First-principles data

crystal & symmetry & method & result \\
\hline
LaPt3Ga2 (21-32) & P6/mmm & r2SCAN meta-GGA & workfunction 3.95 eV \\
Tl3GeF7 & P4/mbm & r2SCAN meta-GGA & calculated band-gap energy 3.95 eV \\
Er2SnTe (001) & I4_1/amd & r²SCAN+rVV10 & surface energy σ 0.78 J/m^2 \\
Na3InS3 (010) & C2/c & r²SCAN+rVV10 & surface energy σ 0.38 J/m^2 \\
KBaPS4 & Pnma & an estimate of Ce³⁺'s light (PBEsol ΔSCF and a learned potential's force constants, scaled to measurement) & estimated Ce³⁺ 5d–4f photoluminescence (PL) energy 3.17 eV \\
Hf3AlGe5 & Amm2 & r2SCAN meta-GGA & net magnetic moment μ 0.00 μB per atom \\
MgZn2Se3 & Imm2 & evGW0 & calculated band-gap energy 3.49 eV \\
Cd2Mn3O8 & C2/m & HSE06 hybrid DFT & calculated min. direct gap 3.28 eV \\
Y12Bi3NbO28 (30-1) & C2/m & r2SCAN meta-GGA & surface energy σ 0.85 J/m^2 \\
InGa2N3 & Cmc2_1 & r²SCANh & cell volume per atom 12.5 Å3/atom \\
D03 Fe3Al (110) & - & RPBE & RPBE adsorption energy of H -0.63 eV; *CH3 adsorption energy ΔE from RPBE 0.57 eV; difference in adsorption energy (H minus CH3) calculated with the RPBE functional -1.20 eV \\
Al(SO4)(OH) & C2/c & r2SCAN meta-GGA & position of the hole polaron level relative to the valence band edge 2.79 eV; self-trapping energy EST of a hole 1.131 eV \\